Simulation summary

LDA predicts that As substituting for Sn (next to 4 Ag, 2 Cu and 8 Ni) in Ni8AgCu3Sn4 (P4/mmm) (1 in 8) has a near-Fermi-level density of states (DOS, window half-width ≈ 0.4 eV) of 0.591 states/eV per atom.

HSE06 predicts that the (10-10) surface of Ag3ZnAl6 (P-3m1) (10.2 Å film) has an electron work function of 4.2 eV.

HSE06 predicts that U2PtC2 (I4/mmm) has a near-Fermi-level density of states (DOS, window half-width ≈ 0.4 eV) of 0.486 states/eV per atom, a spin polarization P close to the Fermi level of 49.53 % and a maximum spin magnetic moment on a single atom of 1.386 Bohr magnetons.

r2SCAN predicts that Au substituting for Cu in SrNiCuSi (P-6m2) (1 in 8) has a lattice parameter a of 4.083 angstrom, a c-axis length of 10.59 angstrom, a mean dopant-site bond length (CN = 6) of 2.551 angstrom and a relative change in volume per atom of 1.242 %.

HSE06 predicts that the (10-10) surface of PdPtSb2 (P-3m1) (14.3 Å film) (remark: doubtful: it includes the strain energy of another functional's geometry) has a surface formation energy of 0.7 J/m2.

HISS+SOC gives As substituting for Bi in MgBi2O6 (P42/mnm) (12.5% As) a calculated widest band gap in the vicinity of the Fermi level of 2.359 eV and a calculated electronic gap between occupied and empty levels of 2.359 eV. In the lab, undoped MgBi2O6 (P42/mnm) shows a band gap of 1.8 eV (powder, optical band gap).

r2SCAN predicts that triclinic MgCd$_{5}$HgTe$_{7}$ (P1, No. 1) has a lattice parameter a of 4.635 angstrom, a lattice constant b of 10.34 angstrom and a c-axis length of 11.34 angstrom.

r2SCAN gives monoclinic HfTiN(001) (C2/m, No. 12) (film thickness 14.5 Å) a surface formation energy of 1.9 J/m2.